Calculated properties

Q: What does r2SCAN meta-GGA give for CaRhIn5 in P4/mmm?
A: The cell volume per atom is 23 Å3/atom.

Task: estimate the r2SCAN meta-GGA result for LaZnGaO4 in I-4 (remark: without LO-TO splitting).
Answer: highest Γ-point phonon frequency 670 cm-1

Q: What does DD-RSH-CAM with spin-orbit coupling give for CuZn4PS3 in P3m1?
A: The calculated DD-RSH-CAM E_g(min. direct) − E_g(fundamental) is 0.00 eV.

Task: estimate the r2SCAN+D4 result for Sb2S3 in R-3m.
Answer: cell volume per atom 25 Å3/atom
As measured, Sb2S3 (Pnma) has a volume of 24.33 Å³/atom (225 K, diffraction).